First-principles data

compound & space group & theory & average volume per atom [Å3/atom] & observed \\
\hline
hexagonal yttrium fluorosulfide & - & r²SCAN+rVV10 & 19.6 & volume 19.88 Å³/atom (diffraction) \\
H$_6$Mg$_2$Ru & Fm-3m & r²SCAN+rVV10 & 7.9 & - \\
Ag$_2$CTi$_2$ & R-3m & r2SCAN & 14.8 & - \\
CLu$_2$ & P-3m1 & r2SCAN & 20.8 & - \\
SiC & Pbam & r2SCAN & 10.4 & SiC (R3m): volume 10.33 Å³/atom (diffraction) \\
BRe$_3$ & P6$_3$22 & r2SCAN & 12.9 & BRe3 (Cmcm): volume 12.21 Å³/atom (diffraction) \\
Cu$_5$NaS$_3$ & P6$_3$22 & r2SCAN & 16.1 & - \\
Al$_3$As$_4$GaGe$_4$O$_{24}$ & P-3 & r²SCAN+rVV10 & 9.1 & - \\
N$_2$ScTi & P4/nmm & r2SCAN & 10.3 & - \\
orthorhombic PdS2 & Pbca & r²SCAN+rVV10 & 19.1 & volume 18.99 Å³/atom (diffraction) \\
HfN$_2$Zn & P3m1 & r²SCAN+rVV10 & 12.0 & - \\
CaN$_2$W & P6$_3$/mmc & r2SCAN & 11.2 & - \\